| Crystal | Space group | System | Functional | Remark | Result | experimental value |
|---|---|---|---|---|---|---|
| Ba2Ag2CoO2Se2 | I4/mmm | (100) surface, 8.1 Å film | DFT (r2SCAN) | doubtful: the cell isn't fully relaxed | electron work function 3.74 eV | - |
| Al2PAs | R-3m | Sb substituting for As, 5.56% Sb | hybrid DFT (HSE06) | - | electronic density of states near the Fermi level (within about 0.4 eV) 0.234 states/eV per atom | - |
| Ag₂HgI₄ (silver mercuric iodide) | I4̄ | neutral antisite mercury on the silver sublattice (site 1 of 2), 35-atom cell | RS-DDH | - | theoretical maximum bandgap in the neighbourhood of the Fermi energy 1.072 eV; theoretical HOMO-LUMO energy gap ΔE_HL 0.841 eV; total magnetization of the cell 1 μ_B; maximum spin magnetic moment on a single atom 0.278 μ_B | Ag2HgI4 (I-4): band gap = 2.45 eV (nanostructure, diffuse reflectance) |
| MgY3Pd2CuAl2 | Amm2 | (110) surface, 5.7 Å film | PET-MAD-S 1.6 (machine-learned potential) | - | E_surf 1.47 J m-2 | - |
| MgZn2Se3 | I-4m2 | (100) surface, 10.1 Å film | HSE03 | - | theoretical band-gap energy 2.83 eV | - |
| KTlPb₂Br₆ | R3 | tellurium-on-bromine substitution (site 1 of 2), 1 in 18 | hybrid DFT (HSE06) | - | theoretical maximum bandgap in the neighbourhood of the Fermi energy 1.825 eV; theoretical HOMO-LUMO energy gap ΔE_HL 0.977 eV; total magnetization of the cell 1 μ_B; maximum spin magnetic moment on a single atom 0.540 μ_B | - |
| NaRhS2 | P-3m1 | (11-20) surface, 10.8 Å film | DFT (r2SCAN) | - | ionization potential (IP) 4.81 eV | - |
| rock-salt scandium(III) nitride | - | - | DFT (r2SCAN) | - | atomic volume 11.5 Å^3/atom | volume = 10.94 Å³/atom (diffraction) |
| ThNAt | P4/nmm | neutral Th vacancy, 24-atom cell | r²SCAN+D3(BJ) | - | mean radial shift ⟨Δr⟩ of the defect's first neighbours (negative if inward) 0.176 angstrom; greatest distance moved by any host atom 0.179 angstrom | - |
| BaPtGa(100) surface | P4/nmm | 4.6 Å film | rev-vdW-DF2 | - | electron work function 2.29 eV | - |
| Rb₂PdBr₃I | Amm2 | - | LAK | doubtful | harmonic mean of the directional hole effective masses 2.210 m_0 | - |
| LiNbO3-type zinc metatitanate | - | rhodium-on-zinc substitution, 1 in 8 | hybrid DFT (HSE06) | doubtful: the run may have ended in a false, metastable or unconverged electronic or spin state | theoretical maximum bandgap in the neighbourhood of the Fermi energy 2.665 eV; theoretical HOMO-LUMO energy gap ΔE_HL 0.000 eV; maximum spin magnetic moment on a single atom 0.543 μ_B | undoped ZnTiO3 (R-3): band gap = 3.06 eV |
| Y4Ir4Ga | C2/m | neutral Y vacancy (6-fold site), 27-atom cell, from the pure elements | SevenNet-l3i5 (machine-learned potential) | - | ΔE_f 3.31 eV | - |
| Li₄TeO₅ | P1̄ | magnesium-on-lithium substitution (site 2 of 5), 1 in 16 | PET-MAD-S 1.6 (machine-learned potential) | - | substitution energy -1.14 eV | - |
| mcbirneyite (copper(II) orthovanadate) | - | bismuth-on-copper substitution (4-fold site), 1 in 6 | DFT (PBEsol) | - | substitution energy -1.26 eV | - |
| Pd₂Se₃ | - | neutral palladium vacancy defect in a sheet, 20-atom cell | HLE16 | - | maximum spin magnetic moment on a single atom 0.323 μ_B | - |
| SrCa2Ir | Cmcm | neutral Sr-on-Ca antisite, 24-atom cell | DFT (r2SCAN) | - | electronic density of states near the Fermi level (within about 0.4 eV) 0.504 states/eV per atom | - |
| RbCaBrI₂ | P2₁/m | - | GAM | - | harmonic mean of the directional hole effective masses 1.830 m_0 | - |
| HfNb₂VN₄ | P3m1 | neutral nitrogen vacancy defect (next to 3 Hf, 1 N and 3 V), 32-atom cell | hybrid DFT (HSE06) | - | electronic density of states near the Fermi level (within about 0.4 eV) 0.251 states/eV per atom | - |
| Ta3NbS8 | Immm | - | DFT (r2SCAN) | - | electronic density of states near the Fermi level (within about 0.4 eV) 0.493 states/eV per atom | - |
| CuZnBi(110) surface | F4̄3m | 8.7 Å film | DFT (PBEsol) | - | electron work function 3.81 eV | - |
| TeSO₄ | Ima2 | - | hybrid DFT (HSE06) | - | formation enthalpy -1.05 eV atom⁻¹ | - |
| Ca₃MnGa₃Ge₂(101̄0) surface | P6̄2m | 12.0 Å film | HISS | - | electronic density of states near the Fermi level (within about 0.2 eV) 0.266 states/eV per atom; degree of spin polarisation around E_F -20.50 %; maximum spin magnetic moment on a single atom 4.461 μ_B | - |
| ordered Sn₀.₂₅Si₀.₂₅Ge₀.₅ | Imm2 | - | DFT (r2SCAN) | - | atomic volume 24.9 Å^3/atom | - |